NbW3S8 (space group P-6m2) (ε_[0001] = -1%, uniaxial) was studied in PBE+D3(BJ), where its a-axis length equals 3.189 Å, its cell parameter along the c axis equals 23.85 Å, its density ρ equals 7.122 g cm⁻³, its mean nearest-neighbour (NN) spacing equals 2.420 Å, its shortest W–neighbor distance in the first coordination shell equals 2.412 Å and its longest W bond length in the first coordination shell equals 2.413 Å.
Within DFT (PBE), antiferrodistortive SrTiO3 is found to have a V/N of 12.2 Å3/atom. Experiment gives SrTiO3 (I4/mcm) a volume of 11.84 Å³/atom (diffraction).
Mn2PBr (space group P3m1) (using the Mn2PI cell parameters) was studied in rev-vdW-DF2 (remark: doubtful), where its density of states within about 0.2 eV of the Fermi energy equals 0.421 states/eV per atom and its electron spin polarization in an energy window around EF equals -39.11 %.
Within PET-MAD-S 1.6 (machine-learned potential), TiGeSi (space group C2/c) is found to have a V/N of 14.8 Å3/atom.
A sheet of BN was studied in LAK, where its theoretical energy gap equals 5.06 eV.
Al3Ge (space group P63/mmc) was studied in MACE-MPA-0 (machine-learned potential) (remark: without LO-TO splitting), where its ω_max(Γ) equals 218 cm^-1.
Within MACE-MPA-0 (machine-learned potential), NiAu2O4 (space group I4_1/a) ((001) biaxial strain, ε∥ = +1%, ε⊥ = 0) (remark: doubtful: it relaxed to a cell whose proportions differ from the given one's by over 8%) is found to have an E_strain of 2.317 meV/atom and an avg. in-plane stress (+ = tension) of 2.959 GPa.
SnSi5 (space group C2/m) was studied in GFN1-xTB (tight binding), where its lowest Γ-point phonon frequency excluding acoustic modes (imaginary reported as negative) equals 34.12 cm^-1.
Within DFT-LDA, Pb3Sb (space group Pmmm) (remark: doubtful) is found to have a mean Fermi velocity ⟨vF⟩ of 8.164 10⁵ m/s.
Within DFT (PBE), Tl3ClBr2 (space group P-6m2) (-2.4% biaxial strain in the (0001) plane) (remark: doubtful) is found to have a CBM effective mass of 0.28 m_0.
Cu3Ni (space group I4/mmm) (+1% uniaxial strain along [100]) was studied in PET-MAD-S 1.6 (machine-learned potential), where its V/N equals 11.2 Å3/atom.
Within DFT (PBEsol), PbCrO3 (space group Pm-3m) (remark: not the ground state) is found to have a theoretical energy gap of 0.00 eV.
CoTi (space group Pm-3m) was studied in DFT (PBEsol), where its formation energy from the elements equals -0.41 eV per atom. Measurements on it find a formation enthalpy of -82.6 kJ/mol (298 K, direct synthesis calorimetry).
Sn2Ge5Pb (space group P3m1) was studied in DFT-LDA (remark: doubtful: it includes the strain energy of another functional's geometry), where its formation energy from the elements equals 0.17 eV per atom.
Sr2CaO3 (space group P-3m1) (-2.4% biaxial strain in the (0001) plane) was studied in DFT (PBE) (remark: without LO-TO splitting), where its ω_max(Γ) equals 476 cm^-1.
rock-salt GaAs (space group Fm-3m) was studied in PET-MAD-S 1.6 (machine-learned potential), where its Hill shear modulus equals 35.60 GPa, its E_Hill equals 93.23 GPa, its elastic constant C11 equals 165.6 GPa, its elastic constant C12 equals 39.51 GPa, its elastic constant C44 equals 23.81 GPa and its Poisson's ratio (Hill) equals 0.309. Experimentally, GaAs (F-43m) has a shear modulus of 46.6 GPa and a Poisson's ratio of 0.24. Experimentally, GaAs (zincblende, F-43m) has a Young's modulus of 120 GPa.
Within DFT (PBE), YSc5In2N8 (space group R3m) (ε_[11-20] = +4.5%, uniaxial) is found to have a V/N of 12.6 Å3/atom.
CuCrS2 (space group R-3m) was studied in PBEsol+U, where its max. atomic spin moment ms equals 2.791 μ_B. Experiment gives CuCrS2 (R3m) an ordered moment of 2.37 μB (for Cr, by neutron diffraction).
Within r2SCAN meta-GGA, a 2D slab of TaNbMo2Se8 (uniaxial strain of -0.75% in the sheet plane, transverse to the shortest primitive vector) is found to have a work function φ of 5.62 eV.
YTaO4 (space group P-4m2) was studied in r2SCAN meta-GGA, where its formation energy from the elements equals -3.33 eV per atom. In experiments on YTaO4 (M' monoclinic, P2/c), the formation enthalpy is -2067 kJ/mol (powder, 298 K, oxide melt solution calorimetry with literature oxide enthalpies).
Within r2SCAN meta-GGA, B2 KI is found to have a bulk modulus B0 of 15 GPa. Measurements on it find a bulk modulus of 10.1 GPa (CsCl structure, high-pressure phase, equation-of-state fit extrapolated to zero pressure, high-pressure X-ray diffraction).
Within r2SCAN+rVV10, La2Al2I (space group P6_3/mmc) (using the La2Ru2I cell parameters) is found to have a density of states within about 0.2 eV of the Fermi energy of 0.364 states/eV per atom.
Within MACE-MPA-0 (machine-learned potential), Ti2W2CoCu3 (space group I4mm) is found to have a Hill shear modulus of 28.56 GPa, an E_Hill of 81.62 GPa, an elastic constant C11 of 287.1 GPa, an elastic constant C12 of 114.2 GPa, an elastic constant C13 of 164.2 GPa and an elastic constant C33 of 267.9 GPa.
Pb5SnS4Se2 (space group C2/m) was studied in PET-OMAD-S (machine-learned potential), where its V/N equals 26.2 Å3/atom.